Computed values

DFT (PBEsol) run on ordered Hf₀.₄Ti₀.₆N (R3̄m), -1% strain applied along the [0001] axis finished: calculated VBM–CBM gap = 0.00 eV
DFT (PBE) run on perovskite barium zirconium sulfide (Pnma) finished: maximum first-shell Ba–neighbour separation r_max = 3.442 Å
WC run on NiAs-type molybdenum mononitride (P6₃/mmc), under biaxial strain of +2.25% in the (0001) plane finished: calculated VBM–CBM gap = 0.00 eV [experiment: unstrained MoN (P63mc): band gap = 0 eV (a metal, no gap)]
RPBE run on ordered Hf₀.₅Zr₀.₅O₂ (P4̄m2), under biaxial strain of -1% in the (001) plane finished: elastic strain energy = 4.031 meV per atom, mean in-plane stress σ∥ (positive = tensile) = -5.372 GPa
MACE-MPA-0 (machine-learned potential) run on RuPtNi₂Ge₄ (ruthenium platinum nickel germanide) (Pm), under biaxial strain of +1.2% in the (001) plane finished: V/N = 15.2 Å³/atom
DFT (PBEsol) run on HfSi5N8 (F-43m) finished: electron band mass = 0.49 mₑ
PET-OMAD-S (machine-learned potential) run on ordered CdS₀.₅Se₀.₅ (P3m1), +0.75% strain applied along the [0001] axis finished: lowest zone-center optical phonon frequency (negative if imaginary) = 37.07 cm⁻¹
SCAN run on ordered Sn₀.₃₇₅Ge₀.₆₂₅ (P3m1) (remark: doubtful: it includes the strain energy of another functional's geometry) finished: ΔHf = 0.10 eV per atom